| Formula | Space group | Functional | Remark | Result | experiment |
|---|---|---|---|---|---|
| Rb2PdI6 | I4/m | SevenNet-0 (machine-learned potential) | doubtful | elastic stiffness constant C<sub>44</sub> 2.47 GPa; Poisson's ratio from the Hill-averaged bulk and shear moduli 0.395; aggregate compressional wave velocity V<sub>P</sub> 1.618 km/s; aggregate shear-wave velocity V<sub>S</sub> 0.675 km/s; θ<sub>D</sub> from elastic constants 65.53 K | - |
| NaTl2AlF6 | Fm-3m | PBEsol | - | elastic stiffness constant C<sub>44</sub> 20.05 GPa; Poisson's ratio from the Hill-averaged bulk and shear moduli 0.323; aggregate compressional wave velocity V<sub>P</sub> 3.415 km/s; aggregate shear-wave velocity V<sub>S</sub> 1.747 km/s; θ<sub>D</sub> from elastic constants 239.8 K | - |
| Ti<sub>6</sub>Al<sub>2</sub>C | Fm-3m | PBEsol | - | elastic stiffness constant C<sub>44</sub> 73.52 GPa; largest local magnetic moment (spin contribution) 0.177 Bohr magnetons; Poisson's ratio from the Hill-averaged bulk and shear moduli 0.371 | - |
| Hf<sub>2</sub>ZrN<sub>2</sub> | R3m | PET-OMat-S (machine-learned potential) | - | elastic stiffness constant C<sub>44</sub> 54.73 GPa; Poisson's ratio from the Hill-averaged bulk and shear moduli 0.304; aggregate compressional wave velocity V<sub>P</sub> 5.053 km/s; aggregate shear-wave velocity V<sub>S</sub> 2.682 km/s; θ<sub>D</sub> from elastic constants 368.0 K | - |
| ZrTi3Ge2 | I4mm | PET-MAD-S 1.6 (machine-learned potential) | - | elastic stiffness constant C<sub>44</sub> 63.59 GPa; Poisson's ratio from the Hill-averaged bulk and shear moduli 0.281 | - |
| BaSrPdGa | R3m | MACE-MPA-0 (machine-learned potential) | - | elastic stiffness constant C<sub>44</sub> 4.90 GPa; Poisson's ratio from the Hill-averaged bulk and shear moduli 0.302; aggregate compressional wave velocity V<sub>P</sub> 2.376 km/s; aggregate shear-wave velocity V<sub>S</sub> 1.266 km/s; θ<sub>D</sub> from elastic constants 126.8 K | - |
| La<sub>6</sub>ZnBi<sub>2</sub> | P-62m | PET-OMat-S (machine-learned potential) | - | elastic stiffness constant C<sub>44</sub> 20.88 GPa; Poisson's ratio from the Hill-averaged bulk and shear moduli 0.362; aggregate compressional wave velocity V<sub>P</sub> 2.723 km/s; aggregate shear-wave velocity V<sub>S</sub> 1.265 km/s; θ<sub>D</sub> from elastic constants 131.5 K | - |
| Rb<sub>2</sub>YScS<sub>4</sub> | P-3m1 | PET-OMat-S (machine-learned potential) | - | elastic stiffness constant C<sub>44</sub> 24.55 GPa; Poisson's ratio from the Hill-averaged bulk and shear moduli 0.250; aggregate compressional wave velocity V<sub>P</sub> 4.836 km/s; aggregate shear-wave velocity V<sub>S</sub> 2.793 km/s; θ<sub>D</sub> from elastic constants 311.0 K | - |
| Rb<sub>2</sub>MnF<sub>5</sub> | P4/mmm | HSE06 | not the ground state | elastic stiffness constant C<sub>44</sub> 8.60 GPa; largest local magnetic moment (spin contribution) 3.769 Bohr magnetons; Poisson's ratio from the Hill-averaged bulk and shear moduli 0.284; aggregate compressional wave velocity V<sub>P</sub> 3.308 km/s; aggregate shear-wave velocity V<sub>S</sub> 1.817 km/s; θ<sub>D</sub> from elastic constants 223.8 K | ordered moment = 3.3 μB (for Mn, give or take 0.1, by neutron diffraction, on a powder) |
| Sr<sub>2</sub>LaRh | R3m | PET-OMAD-S (machine-learned potential) | - | elastic stiffness constant C<sub>44</sub> 4.58 GPa; Poisson's ratio from the Hill-averaged bulk and shear moduli 0.273; aggregate compressional wave velocity V<sub>P</sub> 2.408 km/s; aggregate shear-wave velocity V<sub>S</sub> 1.345 km/s; θ<sub>D</sub> from elastic constants 131.4 K | - |
| MoRu<sub>2</sub>Al | P4/mmm | PET-OMat-S (machine-learned potential) | - | elastic stiffness constant C<sub>44</sub> 148.9 GPa; Poisson's ratio from the Hill-averaged bulk and shear moduli 0.294; aggregate compressional wave velocity V<sub>P</sub> 6.404 km/s; aggregate shear-wave velocity V<sub>S</sub> 3.456 km/s; θ<sub>D</sub> from elastic constants 474.9 K | - |
| LaScPt<sub>2</sub>Zn | I-4m2 | PET-OMAD-S (machine-learned potential) | - | elastic stiffness constant C<sub>44</sub> 11.12 GPa; Poisson's ratio from the Hill-averaged bulk and shear moduli 0.445 | - |
| Cd2Zn2S3Te | R3m | PET-OMat-S (machine-learned potential) | - | elastic stiffness constant C<sub>44</sub> 14.45 GPa; Poisson's ratio from the Hill-averaged bulk and shear moduli 0.341; aggregate compressional wave velocity V<sub>P</sub> 3.955 km/s; aggregate shear-wave velocity V<sub>S</sub> 1.942 km/s; θ<sub>D</sub> from elastic constants 221.4 K | - |
| PbSnSSe | R3m | MACE-MPA-0 (machine-learned potential) | - | elastic stiffness constant C<sub>44</sub> 26.27 GPa; Poisson's ratio from the Hill-averaged bulk and shear moduli 0.317; aggregate compressional wave velocity V<sub>P</sub> 3.263 km/s; aggregate shear-wave velocity V<sub>S</sub> 1.688 km/s; θ<sub>D</sub> from elastic constants 186.3 K | - |
| ordered Mg<sub>0.25</sub>Cd<sub>0.75</sub>S<sub>0.5</sub>Se<sub>0.5</sub> | R3m | MACE-MPA-0 (machine-learned potential) | - | elastic stiffness constant C<sub>44</sub> 11.83 GPa; Poisson's ratio from the Hill-averaged bulk and shear moduli 0.361; aggregate compressional wave velocity V<sub>P</sub> 3.823 km/s; aggregate shear-wave velocity V<sub>S</sub> 1.785 km/s; θ<sub>D</sub> from elastic constants 198.5 K | - |
| Fr<sub>2</sub>KCl<sub>3</sub> | P-3m1 | SG4 | - | elastic stiffness constant C<sub>44</sub> 9.98 GPa; Poisson's ratio from the Hill-averaged bulk and shear moduli 0.289; aggregate compressional wave velocity V<sub>P</sub> 2.291 km/s; aggregate shear-wave velocity V<sub>S</sub> 1.247 km/s; θ<sub>D</sub> from elastic constants 121.2 K | - |